HSE06@PBE gives fluorite silica a calculated smallest direct gap of 3.581 eV. Experimentally, SiO2 (P42/mnm) has an optical gap of 8.75 eV (single crystal, 290 K, optical absorption threshold). PBE0@PBE gives B3 beryllium telluride a calculated smallest direct gap of 5.152 eV. Experiment gives it a smallest direct gap of 4.2 eV.